CsNaOsO4 (I-4, no. 82), +1% uniaxial strain parallel to [001]
functional: HSE06
theoretical band gap: 2.4 eV

ordered Hf0.75Zr0.25O2 (P-4m2, no. 115), (001) biaxial strain, ε∥ = -3%, ε⊥ = 0
functional: HSE06@PBE
theoretical band gap: 6.4 eV

C8H14O4 (P1, no. 1), at 0.5 GPa
functional: SOGGA11
theoretical band gap: 5.0 eV

Mg2Al (C2/c, no. 15)
functional: LDA
theoretical band gap: 0.0 eV

Ag3Co3Al (R3m, no. 160), in the ferromagnetic phase
functional: r²SCAN
theoretical band gap: 0.0 eV

NaP3O8 (C2/m)
functional: QSGW
theoretical band gap: 9.5 eV

AsOF (Cc, no. 9), at 4 GPa
functional: optB88-vdW
theoretical band gap: 4.1 eV

rocksalt TlCl (Fm-3m, no. 225)
functional: GW (G0W0@r²SCAN)
theoretical band gap: 3.7 eV
measured: TlCl (Pm-3m): band gap = 3.2 eV (single crystal, luminescence excitation spectra)

Ge4SPoTe2 (Fmm2, no. 42), (001) biaxial strain, ε∥ = +2.4%, ε⊥ = 0
functional: MN15
theoretical band gap: 1.9 eV

Sr2RuPdZn (Imm2, no. 44)
functional: r²SCAN
theoretical band gap: 0.0 eV

GaSF (P3m1, no. 156), at 2 GPa
functional: QSGW
theoretical band gap: 6.2 eV

ordered GaI0.5Br0.5 (C2/m, no. 12)
functional: HSEsol
theoretical band gap: 1.1 eV

XeF2 (I4/mmm, no. 139), uniaxial [001] strain of +1.5%, laterally clamped
functional: DD-PBE0
theoretical band gap: 7.3 eV

Ni12AlSi3 (P4/mmm), +4.5% uniaxial strain along [001], other dimensions held
functional: r²SCAN
theoretical band gap: 0.0 eV

Ba2FePbF6 (P4/mmm, no. 123), with the lattice vectors of Ba2FePbO6
functional: PBEsol+DMFT
theoretical band gap: 0.0 eV

MgZn5S4Se2 (P3m1, no. 156)
functional: r²SCAN
theoretical band gap: 2.2 eV